Calculated properties

Formula; Space group; Case; Theory; Result; experimental value
Sc2Ge2Te5; P-3m1; -1% biaxial strain in the (0001) plane; rVV10; "lattice constant a 4.192 Å; lattice constant c 17.38 Å; density 5.482 g/cm³; mean distance to the nearest neighbour 2.947 Å; shortest distance from Ge to its first shell of neighbours 3.004 Å; longest distance from Ge to its first shell of neighbours 3.032 Å"; -
HfSiC₂; R3m; (0001) plane strained biaxially by +2.25%; PBE; "lattice constant a 3.384 Å; lattice constant c 16.59 Å; density 6.980 g/cm³; mean distance to the nearest neighbour 1.989 Å; shortest distance from Hf to its first shell of neighbours 2.126 Å; longest distance from Hf to its first shell of neighbours 2.212 Å"; -
ScBiO₂Te; I4mm; -; PBE; "lattice constant a 3.868 Å; lattice constant c 12.49 Å; density 7.346 g/cm³; mean distance to the nearest neighbour 2.421 Å"; -
RbSmMnS₃; Cmcm; -; PBE; "lattice constant a 4.107 Å; lattice constant b 14.88 Å; lattice constant c 10.90 Å"; -
BaAl₂ZrO₆; R32; -; r2SCAN; "lattice constant a 5.344 Å; lattice constant c 13.14 Å; density 5.804 g/cm³; mean distance to the nearest neighbour 1.995 Å"; -
AlGa3P4; P-43m; -; PBEsol; "lattice constant a 5.446 Å; density 3.702 g/cm³; mean distance to the nearest neighbour 2.358 Å; shortest distance from P to its first shell of neighbours 2.357 Å; longest distance from P to its first shell of neighbours 2.361 Å"; -
Au₂CuSn₃; C2/m; (001) plane strained biaxially by +0.5%; PBE; "lattice constant a 13.31 Å; lattice constant b 4.379 Å; lattice constant c 9.226 Å; density 10.05 g/cm³; mean distance to the nearest neighbour 2.742 Å; shortest distance from Au to its first shell of neighbours 2.654 Å"; -
WTeS₆; R-3; -; PBE; "lattice constant a 6.761 Å; lattice constant c 13.19 Å; density 4.807 g/cm³; mean distance to the nearest neighbour 2.257 Å"; -
Ga₃Al₃As₅Sb; P3m1; -; PBE; "lattice constant a 4.119 Å; lattice constant c 20.20 Å; density 4.400 g/cm³; mean distance to the nearest neighbour 2.500 Å"; -
double perovskite Sr₂MgWO₆; I4/m; -0.8% strain applied along the [001] axis; PBEsol; "lattice constant a 5.569 Å; lattice constant c 7.906 Å; density 6.492 g/cm³; mean distance to the nearest neighbour 2.066 Å; shortest distance from O to its first shell of neighbours 1.920 Å; longest distance from O to its first shell of neighbours 2.060 Å"; unstrained Sr2MgWO6 (I4/m): a = 5.588, c = 7.949 Å (295 K, X-ray diffraction)
sinoite (Si₂N₂O); -; -; PBEsol; "lattice constant a 8.925 Å; lattice constant b 5.520 Å; lattice constant c 4.867 Å; density 2.775 g/cm³; mean distance to the nearest neighbour 1.670 Å; shortest distance from O to its first shell of neighbours 1.633 Å"; a = 8.872, b = 5.492, c = 4.849 Å (diffraction, on the paper's own axes), density 2.8 g/cm³ (theoretical (fully dense) density)
VAg₃; Pm-3m; +0.5% strain applied along the [111] axis; PBE; "lattice constant a 4.137 Å; density 8.782 g/cm³; mean distance to the nearest neighbour 2.919 Å; shortest distance from Ag to its first shell of neighbours 2.919 Å; longest distance from Ag to its first shell of neighbours 2.932 Å; mean transverse strain -0.143 %"; -